Relaxed structures from a DFT study of Na on Al's site in MgAl2O4 (Fd-3m)

They can include metastable forms and reference structures, such as a clean host or a free molecule. Learned potentials proposed many of the starting structures, and made any amorphous part.

A periodic cell (Al23Mg12NaO48, net moment 2 μB), relaxed in HSE06 with forces of up to 0.13 eV/Å left:
84
Lattice="-8.0847 -4.0424 4.0424 -4.0424 4.0424 8.0847 -4.0424 8.0847 -4.0424" pbc="T T T"
Al -4.003 6.08 -2.003
Al -6.056 8.087 -2.014
O -5.93 6.177 -1.912
O -9.942 3.993 -0.13
O -4.172 6.201 -0.063
O -5.966 7.979 -0.102
Al -2.015 2.008 0.007
Al -8.047 4.056 -0.018
Al -6.06 6.062 0.001
O -3.924 1.906 0.118
O -6.147 4.143 0.098
O -7.949 5.924 0.061
Mg -7.068 1.019 1.016
Mg -11.156 5.005 0.984
Mg -7.09 9.095 1.019
O -3.928 0.103 1.911
O -2.129 1.909 1.915
O -7.956 4.126 1.864
O -6.189 5.951 1.914
O -8.28 7.895 1.915
O -10.149 1.958 1.955
Al -4.037 2.021 2.022
Al -6.063 4.042 2.008
Al -8.119 6.043 1.999
O -8.202 -0.103 2.126
Al -10.107 0.049 2.144
O -5.944 2.137 2.13
O -4.15 3.94 2.132
O -10.05 6.125 2.087
O -12.249 3.957 2.176
Mg -5.044 -1.015 3.041
Mg -4.99 7.007 2.962
Mg -9.046 3.08 3.064
O -8.195 -1.918 3.917
O -4.149 2.137 3.924
O -5.948 3.933 3.93
O -8.28 5.95 3.856
O -10.278 7.889 3.852
O -9.948 -0.114 4
Al -8.079 -0.002 4.043
Al -6.057 2.03 4.038
Al -4.036 4.035 4.041
Al -10.098 5.934 4.002
Na -8.059 8.08 4.037
O -6.213 0.112 4.084
Al -12.148 4.03 4.056
O -7.963 1.917 4.173
O -10.258 4.088 4.173
O -12.018 5.947 4.161
O -5.865 8.281 4.234
O -7.875 10.219 4.227
Mg -11.119 1.018 5.043
Mg -7.082 5.055 5.054
Mg -11.162 9.158 5.116
Al -6.048 -0.049 5.942
O -3.931 4.162 5.945
O -10.2 5.945 5.935
O -7.958 0.104 5.955
O -6.153 1.884 5.953
O -12.014 4.169 5.967
Al -8.069 2.02 6.075
Al -10.096 4.033 6.073
Al -12.123 6.066 6.063
O -9.994 2.123 6.186
O -8.184 3.923 6.185
O -14.045 6.18 6.19
O -5.964 6.198 6.178
O -12.226 7.961 6.161
O -7.875 8.274 6.17
Mg -9.087 -1.018 7.072
Mg -5.035 3.026 7.077
Mg -9.067 7.073 7.061
O -8.193 2.135 7.98
O -9.995 3.935 7.979
O -12.225 6.178 7.967
Al -10.101 2.021 8.084
Al -8.079 4.047 8.088
Al -14.143 6.192 8.125
O -10.207 0.107 8.192
O -12.011 1.905 8.195
O -6.17 4.15 8.193
O -10.209 1.917 9.981
Al -10.102 0.005 10.095
Al -12.134 2.023 10.101

A periodic cell (Al23Mg12NaO48, charge +1, net moment 3 μB), relaxed in HSE06 with forces of up to 0.11 eV/Å left:
84
Lattice="-8.0847 -4.0424 4.0424 -4.0424 4.0424 8.0847 -4.0424 8.0847 -4.0424" pbc="T T T"
Al -3.998 6.192 -2.01
O -5.911 6.181 -1.93
O -9.96 3.982 -0.123
O -4.154 6.167 -0.106
O -5.951 7.968 -0.111
Al -2.025 2.008 -0.002
Al -8.063 4.056 -0.017
Al -6.066 6.059 -0.012
O -3.923 1.903 0.112
O -6.158 4.148 0.1
O -7.95 5.92 0.053
Mg -7.049 1.014 1.013
Mg -11.149 5.046 0.971
Mg -7.085 9.087 1.004
O -3.921 0.106 1.907
O -2.13 1.917 1.906
O -7.958 4.136 1.866
O -6.184 5.951 1.9
O -8.28 7.895 1.901
Al -2.02 0.018 2.021
O -10.164 1.94 1.953
Al -4.035 2.027 2.024
Al -6.06 4.042 2.019
Al -8.113 6.05 1.995
O -8.173 -0.101 2.125
Al -10.007 0.055 2.123
O -5.941 2.139 2.121
O -4.148 3.944 2.129
O -10.043 6.132 2.095
O -12.237 3.99 2.167
Mg -5.04 -1.009 3.036
Mg -4.992 6.998 2.968
Mg -9.045 3.076 3.058
O -8.213 -1.898 3.906
O -4.148 2.135 3.923
O -5.948 3.93 3.933
O -8.278 5.967 3.877
O -10.28 7.888 3.863
O -9.981 -0.101 3.962
Al -6.057 2.029 4.033
Al -4.038 4.033 4.038
Al -10.106 5.935 4.001
Na -8.061 8.076 3.999
Al -8.067 0.008 4.051
O -6.208 0.112 4.082
Al -12.146 4.044 4.058
O -7.969 1.914 4.165
O -10.259 4.087 4.164
O -12.022 5.948 4.162
O -5.875 8.282 4.238
O -7.882 10.178 4.247
Mg -11.108 1.018 5.067
Mg -7.074 5.042 5.054
Mg -11.176 9.164 5.126
Al -6.049 -0.045 5.937
O -6.153 1.881 5.949
O -10.212 5.935 5.93
O -7.965 0.1 5.953
O -12.02 4.152 5.956
O -3.931 4.155 5.952
Al -8.064 2.018 6.069
Al -10.096 4.024 6.068
Al -12.133 6.056 6.059
O -9.989 2.123 6.189
O -8.184 3.92 6.181
O -14.052 6.169 6.197
O -5.966 6.226 6.158
O -12.229 7.951 6.165
O -7.899 8.281 6.221
Mg -9.093 -1.019 7.073
Mg -5.044 3.017 7.07
Mg -9.153 6.992 7.127
O -8.191 2.134 7.975
O -9.988 3.935 7.972
O -12.226 6.165 7.971
Al -10.099 2.017 8.088
Al -8.075 4.038 8.083
Al -14.132 6.186 8.115
O -10.21 0.103 8.197
O -12.008 1.902 8.198
O -6.162 4.154 8.186
O -10.206 1.911 9.989
Al -10.102 0.001 10.094
Al -12.121 2.011 10.094

A periodic cell (Al23Mg12NaO48, charge +1, net moment 3 μB), relaxed in DD-RSH-CAM:
84
Lattice="-8.0847 -4.0424 4.0424 -4.0424 4.0424 8.0847 -4.0424 8.0847 -4.0424" pbc="T T T"
Al -3.999 6.209 -2.019
O -5.926 6.202 -1.906
O -9.948 3.948 -0.119
O -4.16 6.186 -0.109
O -5.951 7.974 -0.107
Al -2.023 2.022 -0.017
Al -8.072 4.028 -0.014
Al -6.055 6.073 0.015
O -3.926 1.9 0.116
O -6.171 4.181 0.119
O -7.967 5.953 0.121
Mg -6.98 9.202 0.923
Mg -7.077 1.004 1.002
Mg -11.132 5.021 0.97
O -8.26 7.921 1.836
O -3.924 0.106 1.907
O -2.148 1.913 1.906
O -7.957 4.097 1.879
O -6.198 5.95 1.931
Al -9.957 0.038 2.009
Al -2.024 0.022 2.019
O -10.19 1.934 1.968
Al -4.042 2.025 2.015
Al -6.045 4.036 2.026
Al -8.105 5.918 2.023
O -5.939 2.13 2.125
O -4.153 3.934 2.128
O -10.027 6.174 2.097
O -8.122 -0.123 2.177
O -12.247 3.999 2.18
Mg -5.053 -1.018 3.017
Mg -9.059 3.03 3.065
Mg -5.037 7.083 3.054
O -8.291 5.983 3.841
O -8.206 -1.912 3.925
O -9.984 -0.106 3.915
O -4.159 2.142 3.917
O -5.945 3.923 3.933
O -10.274 7.921 3.869
Al -8.094 -0.005 4.031
Al -6.055 2.034 4.035
Al -4.038 4.051 4.037
Al -10.101 5.911 4.013
Na -8.022 8.075 4.036
O -6.175 0.105 4.135
Al -12.145 4.04 4.07
O -7.945 1.899 4.172
O -10.255 4.09 4.164
O -12 5.957 4.158
O -5.938 8.281 4.249
O -7.911 10.186 4.249
Mg -7.074 5.057 5.042
Mg -11.11 1.016 5.05
Mg -11.201 9.211 5.145
Al -6.178 -0.04 5.946
O -7.997 0.101 5.94
O -3.921 4.151 5.946
O -10.197 5.938 5.913
O -6.16 1.855 5.968
O -12.012 4.161 5.952
Al -8.084 2.035 6.062
Al -10.111 4.019 6.075
Al -12.113 6.064 6.071
Al -14.141 8.083 6.071
O -9.984 2.127 6.18
O -8.193 3.923 6.173
O -14.019 6.181 6.192
O -5.939 6.203 6.16
O -12.227 7.974 6.167
O -7.923 8.256 6.251
Mg -9.109 -1.022 7.069
Mg -5.041 3.042 7.086
Mg -9.193 6.979 7.172
O -8.204 2.142 7.959
O -9.986 3.933 7.966
O -12.176 6.21 7.951
Al -10.11 2.015 8.082
Al -8.082 4.045 8.081
Al -14.122 6.079 8.121
O -10.214 0.099 8.201
O -11.998 1.9 8.201
O -6.181 4.165 8.195
O -10.203 1.895 9.985
Al -12.113 2.002 10.104
